DFT results

Crystal & Symmetry & Method & Average volume per atom [Å³ per atom] & measured \\
\hline
W4TaZr & P6_3mc, no. 186 & r2SCAN & 17.9 & - \\
AlZr2Si2 & C2/c, no. 15 & PET-OMAD-S (machine-learned potential) & 16.7 & - \\
AlCuNi2 & I4/mmm, no. 139 & MACE-MPA-0 (machine-learned potential) & 11.7 & - \\
LuPtSn & P-62m & r2SCAN & 20.8 & - \\
Cd5Rh6Mn & Cmmm, no. 65 & PET-OMat-S (machine-learned potential) & 16.4 & - \\
BiAu2Pt2Ba2AsSb2 & Pm, no. 6 & r2SCAN & 25.2 & - \\
BaCuAgO2 & C2/c & r2SCAN & 17.5 & - \\
ScGa2AlO6 & C2/c & PBEsol & 10.7 & - \\
Sn3Pd2RhY3 & P-62m, no. 189 & PET-OMat-S (machine-learned potential) & 21.7 & - \\
FeMn & P-3m1, no. 164 & MEAM (force field) & 12.1 & - \\
ZnAgSc4 & P4/mmm, no. 123 & PET-MAD-S 1.6 (machine-learned potential) & 21.4 & - \\
Mo3TaC4 & Pm-3m, no. 221 & MS-B86bl & 10.5 & - \\
Cr3NbTa3 & P-6m2, no. 187 & HSE06 & 15.3 & - \\
SnPtSc & P-62m, no. 189 & PET-OMAD-S (machine-learned potential) & 19.1 & SnPtSc (P-62c): volume 19.13 Å³/atom (diffraction) \\
Sn7Au2Ni4 & C2/m, no. 12 & PBEsol & 19.0 & - \\
CdS & R3m, no. 160 & PBEsol & 24.7 & CdS (F-43m): volume 24.81 Å³/atom (diffraction) \\